Calculated properties

rock salt indium monoselenide, uniaxial strain ∥ [001]: +1%; PET-OMAD-S (machine-learned potential); atomic volume 24.6 A^3/atom
BaYCu2Ge2 [P-3m1]; PET-OMat-S (machine-learned potential); atomic volume 22.5 A^3/atom
CaAuPdGe2 [I-4m2]; r2SCAN; atomic volume 19.6 A^3/atom
NiCu3 [Pmmm]; MS-B86bl; atomic volume 11.1 A^3/atom
LiCdSeCl [R3m]; PET-OMAD-S (machine-learned potential); atomic volume 25.4 A^3/atom
HfVN2 [I4_1/amd]; r2SCAN+rVV10 (remark: not the ground state); atomic volume 10.6 A^3/atom
CuHfAs2 [R-3m]; BEEF-vdW; atomic volume 19.3 A^3/atom
HgPb3S2Se2 [Pmm2]; PET-OMAD-S (machine-learned potential); atomic volume 25.6 A^3/atom
HfTiRuPtSb2 [Cc], uniaxial strain ∥ [010]: +1.6%; PET-MAD-S 1.6 (machine-learned potential); atomic volume 20.3 A^3/atom
CoPdSi2 [Pmc21]; r2SCAN; atomic volume 13.0 A^3/atom
ordered In0.25Ga0.5Al0.25Sb [I-4]; HSE06; atomic volume 30.5 A^3/atom
ScPdGa [P-6m2]; vdW-DF2; atomic volume 19.0 A^3/atom
InGa2P3 [P3m1], ε_biax = +0.8% in the (0001) plane; r2SCAN; atomic volume 22.3 A^3/atom
ordered In0.5Ga2.5BP4 [R3m]; HSE06; atomic volume 18.8 A^3/atom
rubidium cadmium chloride (RbCdCl3) [P6_3/mmc], ε_biax = -1.5% in the (10-10) plane; PBEsol; atomic volume 27.8 A^3/atom [expt.: unstrained RbCdCl3 (Pnma): volume = 26.90 Å³/atom (diffraction)]
ScLiS2 [P3m1]; HISS+SOC; atomic volume 19.4 A^3/atom
Cs2LiSbBr6 [Fm-3m]; PET-MAD-S 1.6+D3(BJ) (machine-learned potential); atomic volume 33.2 A^3/atom
AlB2-type TiB2 [P6/mmm]; LDA; atomic volume 8.2 A^3/atom [expt.: volume = 8.55 Å³/atom (diffraction)]
Ni3Sn [I4/mmm]; HISS+SOC; atomic volume 12.3 A^3/atom [expt.: Ni3Sn (Fm-3m): volume = 13.37 Å³/atom (diffraction)]
anti-Ruddlesden-Popper Ca4Sb2O; r2SCAN; atomic volume 25.5 A^3/atom [expt.: volume = 25.53 Å³/atom (diffraction)]
Y2In2Se [R-3m]; r2SCAN; atomic volume 26.0 A^3/atom
ordered Zn0.5Cd0.5AlBr4 [P1]; rVV10; atomic volume 30.5 A^3/atom
scandium tantalate (ScTaO4) [I-4m2], uniaxial strain ∥ [001]: -0.75%; PBEsol; atomic volume 13.1 A^3/atom
B4As3P [P-43m]; PBEsol; atomic volume 13.1 A^3/atom